Computed values

With DFT (LDA), we obtain for monoclinic benzene (C6H6) (at 2 GPa) a mean electron effective mass of 1.00 electron masses. With DFT-r2SCAN, we obtain for TiC (space group Cmmm, orthorhombic) (remark: without LO-TO splitting) a highest zone-center phonon frequency of 614 cm⁻¹. Calculations on VSe5 (space group Cmcm) (spins alternating (001) planes) with HSE06+D3(BJ) yield a largest spin moment on one atom of 1.409 μB. With DFT-PBEsol, we obtain for Nb2Co4Si3 (space group P-3m1, trigonal) (remark: without LO-TO splitting) a highest zone-center phonon frequency of 374 cm⁻¹. Calculations on Hf3VFe8 (space group R3m, rhombohedral) with PET-OMat-S (machine-learned potential) yield a lowest optical phonon at the zone centre (negative if imaginary) of 75.06 cm⁻¹. With DFT-PBEsol, we obtain for La2MnIr3P4 (space group P-4m2) a lattice constant a of 4.161 Å, a lattice constant c of 9.451 Å, a density of 10.49 g/cm³ and a mean distance to the nearest neighbour of 2.515 Å. Calculations on TiSiC2 (space group R3m, rhombohedral) with OFR2 (remark: doubtful: it includes the strain energy of another functional's geometry) yield a formation energy of 0.35 eV per atom. Calculations on Sc5FeAg4 (space group P4/mmm, tetragonal) with DFT-r2SCAN yield a density of 6.279 g/cm³, a mean distance to the nearest neighbour of 2.879 Å, a lattice constant a of 3.277 Å, a lattice constant c of 17.54 Å and a mean distance from the Fe site to its 8 nearest neighbours of 2.741 Å. Calculations on TiW5Ge2 (space group P-4m2, tetragonal) (at 12 GPa) with DFT-PBEsol yield a density of states within about 0.2 eV of the Fermi level of 0.411 states/eV per atom. Calculations on NiSbSe4 (space group C2/m, monoclinic) (at 2 GPa) with MS-B86bl yield a density of states within about 0.2 eV of the Fermi level of 0.598 states/eV per atom. With DFT-HSE06, we obtain for Na3Ag3As2 (space group R-3m, rhombohedral) (on the lattice of Na3Ag3Sb2) a calculated band gap of 1.00 eV. With DFT-r2SCAN, we obtain for Fe5Pt4Ni (space group P4/mmm) (-0.75% uniaxial strain along [001]) a net magnetic moment of 1.78 μB per atom. With DFT-PBEsol, we obtain for YSO (space group Cm, monoclinic) (remark: doubtful) a hole mass (harmonic mean over directions) of 1.236 m_e. With revTPSS, we obtain for polar orthorhombic ZrO2 (-3% biaxial strain in the (010) plane) a calculated smallest direct gap of 4.294 eV. As measured, unstrained ZrO2 (monoclinic, P21/c) has a smallest direct gap of 5.3 eV (electron energy loss spectroscopy). Calculations on Hf2V6SiGe3 (space group C2, monoclinic) (on the lattice of Hf2Ta6SiGe3) with LDA (VWN) yield a density of states within about 0.4 eV of the Fermi level of 1.067 states/eV per atom. With mBEEF, we obtain for Mg3P2 (space group C2/m) (-2.4% biaxial strain in the (001) plane) a volume of 19.0 Å³ per atom. In the lab, unstrained Mg3P2 (Pn-3m) shows a volume of 20.75 Å³/atom (diffraction).